1. TaNbO5 (P2/m), +1% biaxial strain in the (100) plane, other dimensions held: DFT-r2SCAN mean nearest-neighbor separation 1.962 Å, shortest O–neighbor distance in the first coordination shell 1.923 Å, maximum distance from O to its first-shell neighbors 2.098 Å
2. tetragonal CuIn2AsS2 (I-4m2, #119): DFT-PBEsol density 5.176 g cm⁻³, mean nearest-neighbor separation 2.429 Å, lattice parameter a 4.075 Å, cell length c 16.70 Å, ⟨d_NN⟩ (As site, 4-fold coordination) 2.585 Å
3. orthorhombic manganese copper fluoride MnCuF4 (Cmmm, #65): DFT (LDA) total magnetic moment per atom 0.67 Bohr magnetons per atom
4. β-GaSe (P63/mmc): PBE+D3(BJ) mean atomic volume 24.5 Å³ per atom [expt.: volume = 24.24 Å³/atom (diffraction)]